DFT results

formula & space group & theory & formation enthalpy [eV per atom] & expt. \\
\hline
trigonal Al$_4$Rh$_2$O$_9$ & P$\bar{3}$c1, trigonal & r²SCAN & -2.45 & - \\
rhombohedral LiTaN$_2$ & R$\bar{3}$m, rhombohedral & r²SCAN+rVV10 & -1.28 & - \\
2H-tantalum disulfide & - & optB86b-vdW & -1.13 & formation enthalpy = -354 kJ/mol (powder, Kubaschewski's thermochemical tables) \\
trigonal BaSr$_2$Hf$_6$N$_9$ & P$\bar{3}$1m, trigonal & GGA-PBEsol & -1.61 & - \\
tetragonal YAg$_3$OBr$_4$ & P4/nmm, tetragonal & r²SCAN & -1.36 & - \\
BaSi2 & I41/amd & r²SCAN+rVV10 & -0.42 & BaSi2 (Pnma): formation enthalpy = -140 kJ/mol, or -0.484 eV/atom (powder, Knudsen effusion vapour pressures) \\
monoclinic LiGeAsO$_5$ & C2/m, monoclinic & r²SCAN & -1.64 & - \\
hexagonal dihafnium sulfide & P6$_3$/mmc, hexagonal & r²SCAN & -1.18 & - \\
hexagonal potassium diselenide & P$\bar{6}$2m, hexagonal & r²SCAN+rVV10 & -1.11 & - \\
orthorhombic Na$_2$Ca(O$_2$)$_2$ & Immm, orthorhombic & r²SCAN+rVV10 & -1.60 & - \\
monoclinic Ti$_6$Sn$_7$O$_{26}$ & C2/c, monoclinic & r²SCAN & -2.52 & - \\
hexagonal In$_3$PO$_4$ & P6$_3$, hexagonal & r²SCAN+rVV10 & -1.67 & - \\
Bi2CuFeO6 & R3 & r²SCAN+U & -1.24 & - \\
orthorhombic MgAuSeI & Pmc2$_1$, orthorhombic & HSEsol & -0.75 & - \\
ScNbO4 & I41md & HSE06 & -3.18 & - \\
monoclinic Li$_2$Pt$_2$As & C2/c, monoclinic & r²SCAN & -0.63 & - \\
La$_3$Al$_5$O$_{12}$ garnet & - & r²SCAN & -3.47 & - \\
rhombohedral SnI$_3$ & R$\bar{3}$c, rhombohedral & r²SCAN+rVV10 & -0.34 & - \\
cubic Sm$_3$Au$_3$Bi$_4$ & I$\bar{4}$3d, cubic & r²SCAN & -0.82 & - \\
cubic Lu$_3$Au$_3$Sb$_4$ & I$\bar{4}$3d, cubic & r²SCAN & -0.79 & - \\
monoclinic Ba$_5$Bi$_6$O$_{18}$ & C2/c, monoclinic & r²SCAN & -1.83 & - \\
hexagonal Mg$_2$Hf$_3$Ge$_3$ & P6$_3$/mcm, hexagonal & r²SCAN & -0.46 & - \\
rhombohedral NiCr$_2$GeO$_6$ & R3, rhombohedral & r²SCAN+U & -2.00 & - \\
WO3 & P6 & HSE06 & -2.11 & WO3 (P21/c): formation enthalpy = -200 kcal/mol \\
orthorhombic LiGaAlAsTe$_2$ & Cmc2$_1$, orthorhombic & r²SCAN+rVV10 & -0.66 & - \\
LiB12 & R-3m & r²SCAN & 0.04 & - \\
tetragonal IrPdIn$_2$ & P4/mmm, tetragonal & r²SCAN+rVV10 & -0.38 & - \\
monoclinic ScS$_2$ & C2/m, monoclinic & r²SCAN & -1.76 & - \\
orthorhombic Cu$_3$HgZn$_2$GaSiTe$_8$ & P222, orthorhombic & HSE06 & -0.37 & - \\
Cs3CuO3 & P21/c & r²SCAN+U & -1.15 & - \\
monoclinic SmLu$_3$Al$_2$O$_9$ & P2$_1$/c, monoclinic & r²SCAN & -3.65 & - \\
cubic CaCu$_3$O$_4$ & Pm$\bar{3}$n, cubic & r²SCANh & -1.43 & - \\